AlBN2 (P3m1), -2.25% uniaxial strain along [1-100], other dimensions held by PBE+D4 (remark: doubtful) => electron band mass 0.50 m₀
B2 CoAl (Pm-3m) by r2SCAN meta-GGA => density of states N(E) averaged over approximately E_F ± 0.4 eV 0.361 states/eV per atom, direction-averaged Drude plasma frequency 3.811 eV, orientation-averaged ρλ product 19.60 10⁻¹⁶ Ω m²
In3Pd2 (P-3m1) by PET-OMAD-S (machine-learned potential) (remark: without LO-TO splitting) => highest optical phonon frequency at Γ 185 cm^-1
Cu2CoTi (P4mm) by DFT (PBEsol) (remark: without LO-TO splitting) => highest optical phonon frequency at Γ 294 cm^-1
Pt (Fm-3m) by PET-OMat-S (machine-learned potential) => mean atomic volume 15.6 A^3/atom; vs experiment: volume 15.08 Å³/atom (diffraction)
rocksalt YS, at 1 GPa by DFT (PBE) => density of states N(E) averaged over approximately E_F ± 0.2 eV 0.441 states/eV per atom, mean Fermi speed 9.071 10⁵ m/s
B1 SiC by PET-OMAD-S (machine-learned potential) => mean atomic volume 8.2 A^3/atom; vs experiment: SiC (R3m): volume 10.36 Å³/atom (diffraction)
rocksalt SrTe (Fm-3m), at 2 GPa by PET-OMAD-S (machine-learned potential) => mean atomic volume 34.2 A^3/atom
Ba4Se3O (Pm-3m) by SCAN (remark: doubtful: it includes the strain energy of another functional's geometry) => enthalpy of mixing ΔH_mix from the Fm-3m end members BaO and BaSe 209.2 meV atom⁻¹
AlInP2 (P3m1), on the lattice of GaAlP2 by RPBE (remark: without LO-TO splitting) => highest optical phonon frequency at Γ 454 cm^-1
wurtzite ZnO (P6_3mc), -1% biaxial strain in the (0001) plane by DFT (PBEsol) => VRH shear modulus G 38.60 GPa, Young's modulus E in the Hill approximation 106.8 GPa, c11 204.6 GPa, c12 130.7 GPa, c13 118.0 GPa; vs experiment: unstrained ZnO (P63mc): Young's modulus 123 GPa, C11 207 GPa (300 K), C13 105.1 GPa (single crystal); unstrained ZnO (hexagonal, P63mc): shear modulus 45 GPa (293 K, polycrystal average from single-crystal data); unstrained ZnO (zincite, P63mc): C12 121.1 GPa (single crystal, 298 K)
YCu (Pm-3m) by PET-OMAD-S (machine-learned potential) => mean atomic volume 20.1 A^3/atom
A15 SnNb3 (Pm-3n) by DFT (PBEsol) => mean atomic volume 18.1 A^3/atom; vs experiment: volume 18.64 Å³/atom (diffraction)
LiNa3Br4 (Pm-3m) by PBE+D3(BJ) => electron band mass 0.33 m₀
BSb (F-43m) by AM05 => static ε_r 11.9
Al5AgMoW (P4/mmm), on the lattice of WMoCuAl5 by DFT (PBEsol) => electron-phonon resistivity at 300 K 28.9 μΩ·cm